Computed values

KLiBeTe2 [P3m1] by LAK → electron effective mass 0.22 mₑ
AuCu4Sn [No. 216] by HSE → ΔEf -0.03 eV/atom
Ca4Au [No. 221] by r2SCAN-L → atomic volume 38.4 Å3/atom
Rb2AuCuSe2 [No. 12] by HSE → lowest optical phonon frequency at Γ (imaginary shown as negative) 24.19 cm⁻¹
Ba2Ag3Ga [Pmm2] by GGA-PBEsol (remark: without LO-TO splitting) → highest phonon wavenumber at q = 0 (without LO–TO splitting) 165 cm⁻¹
Ba3Se2Te [P-3m1], on the lattice of Pb3Se2Te by HSE → calculated VBM–CBM gap 1.75 eV
lanthanum trialuminide [No. 59] by vdW-DF2 → ΔEf -0.45 eV/atom; vs expt.: LaAl3 (P63/mmc): formation enthalpy -176 kJ/mol (powder, direct calorimetry)
BeZn4Se3Te2 [Imm2], -0.5% uniaxial strain along [010] by GGA-PBEsol (remark: without LO-TO splitting) → highest phonon wavenumber at q = 0 (without LO–TO splitting) 484 cm⁻¹
strontium thioaluminate [No. 97], +1.6% biaxial (110) strain at constant perpendicular cell length by r²SCAN → mean nearest-neighbor separation 2.402 Å, shortest Sr–X distance (X in the first shell) 3.199 Å, longest Sr–X distance (X = first-shell neighbor) 3.223 Å
PtCdAg2 [No. 99] by MS0 → N(E) within ~0.2 eV of EF 0.281 states/eV per atom, avg. Fermi velocity vF 10.49 10⁵ m/s
Pb4HgS5 [I4] by optB86b-vdW → calculated VBM–CBM gap 0.47 eV
V3TaRu2 [No. 123] by WC → N(E) within ~0.2 eV of EF 1.197 states/eV per atom
GaAl2As2Sb [No. 156] by r2SCAN+rVV10 → atomic volume 24.7 Å3/atom
SrIr3B2 [No. 191] by r2SCAN+SOC → atomic volume 13.7 Å3/atom
Zr3NbN4 [No. 25] by HSE (remark: doubtful: it includes the strain energy of another functional's geometry) → ΔEf -1.64 eV/atom
Ba2ZnF6 [No. 164], under uniaxial strain of +1.5% in the [0001] direction, other dimensions fixed by HISS → calculated minimum direct band gap 9.372 eV